formula  symmetry  system  theory  remark  result  experimental value
In2SnSe  I-42d  -  PBEsol  -  formation energy per atom -0.17 eV atom⁻¹  -
tetragonal LaC2  I4/mmm  -  HSE06  -  calculated E_gap 0.00 eV  band gap = 0 eV (a metal, no gap)
Ga3B4P7  I-4m2  at 6 GPa  r²SCAN  -  lowest zone-centre optic mode frequency (negative when imaginary) 85.80 1/cm  -
PtZnGe4N4  P42/mcm  -  r2SCAN+rVV10  doubtful: it relaxed to a cell whose proportions differ from the given one's by over 8%  average electron effective mass 0.70 mₑ  -
ordered In0.75Al0.25As  P3m1  -  PBEsol  -  formation energy per atom -0.23 eV atom⁻¹  -
NaCuHgSnSSe3  P1  -  r²SCAN  -  average volume per atom 26.5 Å^3/atom  -
Cd4MgS5  I-4m2  -  PBEsol  -  calculated E_gap 1.35 eV  -
CdInAlTe4  I-4  on the lattice of ZnInAlTe4  SCAN  -  calculated minimum direct energy gap 1.560 eV  -
ordered W0.5Mo0.5Si  P21/m  -  optPBE-vdW  -  formation energy per atom -0.11 eV atom⁻¹  -
SrSnV2O8  P-3m1  under biaxial strain of -1.5% in the (11-20) plane  MACE-MPA-0 (machine-learned potential)  -  energy difference ΔE with respect to the unstrained lattice 2.776 meV per atom; ⟨σ∥⟩ (tension positive) -1.822 GPa  -
ordered Ge0.6Si0.4  R-3m  (0001) biaxial strain, ε∥ = +4.5%, ε⊥ = 0  r²SCAN  -  mean nearest-neighbor separation 2.442 Å; smallest first-neighbour distance of germanium 2.425 Å; longest Ge bond length in the first coordination shell 2.513 Å  -
Ni3In2Te2  R-3m  -  PBEsol  -  calculated E_gap 0.00 eV  -
LaRhZnGe2  I-4m2  -  WC  -  mean density of states in a window of roughly ±0.2 eV centred on EF 0.547 states/eV per atom  -
GaAl4N5  Immm  +1.5% uniaxial strain along [010]  PET-OMat-S (machine-learned potential)  -  average volume per atom 8.7 Å^3/atom  -
CdCo3Al2  P4/mmm  -  SCAN+rVV10  -  mean density of states in a window of roughly ±0.2 eV centred on EF 0.369 states/eV per atom  -
ZrSnO4  Pc  -  r²SCAN  -  average volume per atom 11.8 Å^3/atom  -
GdTeCl  P4/nmm  -  HSE03  -  maximum local spin moment 6.885 μB  -
Ga2Al2PAs3  Fmm2  -  r²SCAN  -  average volume per atom 22.2 Å^3/atom  -
MoO3  Pbcm  -  PBEsol  -  average volume per atom 14.0 Å^3/atom  MoO3 (Pnma): volume = 12.69 Å³/atom (diffraction)
Ru2Al3  I4/mmm  -  PBEsol+SOC  -  mean density of states in a window of roughly ±0.2 eV centred on EF 0.268 states/eV per atom  -
LaAgOSe  P4/nmm  +2% uniaxial strain along [001], other dimensions held  PBEsol  doubtful  static k value 23.5  -
SrZn3Si  I4mm  -  HSE06  -  formation energy per atom -0.29 eV atom⁻¹  -
Al4S4BrClI2  P1  -  r2SCAN+D3(BJ)  -  density 2.978 g/cm^3; mean nearest-neighbor separation 2.286 Å; unit cell dimension a 7.377 Å; unit-cell parameter b 7.499 Å; cell length c 7.820 Å; average S-site bond length (3 nearest neighbors) 2.307 Å  -
Al2B2P3As  P3m1  -  r²SCAN  -  lowest zone-centre optic mode frequency (negative when imaginary) 70.07 1/cm  -